Simulation summary

Compound & Symmetry & Theory & Energy of formation [eV per atom] & experimental value \\
\hline
CaHfO3 & Pnma & r2SCAN+rVV10 & -3.57 & formation enthalpy -433 kcal/mol (298 K) \\
WReB & Ima2 & r²SCAN & -0.27 & - \\
KNiCl₃ & #194 & r2SCAN+U & -1.53 & - \\
FrCs2AgAt4 & Cm & r2SCAN+rVV10 & -1.19 & - \\
LiPF₆ & #102 & r²SCAN & -2.95 & LiPF6 (R-3): formation enthalpy -2296 kJ/mol (298.15 K) \\
CsTl₂Bi & #225 & PBE & -0.15 & - \\
KB₂AsO₆ & #9 & HSE06 & -1.97 & - \\
ZnAl₂Te₄ & #227 & HSE06+D3 & -0.50 & - \\
Na₂PtBr₆ & #162 & r²SCAN & -0.91 & Na2PtBr6 (phase not stated): formation enthalpy -221.8 kcal/mol, or -1.069 eV/atom (298 K) \\
SrInSi & P63/mmc & r²SCAN & -0.45 & - \\
KMnS₂ & #122 & r²SCAN & -1.10 & - \\
Li₃MnCu₂ & #59 & r²SCAN & 0.06 & - \\
Cs₂Mn₄F₁₃ & #1 & PBE & -2.54 & - \\
OsO₂F & #14 & r2SCAN+rVV10 & -1.38 & - \\
Cs₂PdPt₂Se₄ & #69 & r2SCAN+rVV10 & -0.83 & - \\
Na₅TlSe₄ & #23 & HSE06 & -0.96 & - \\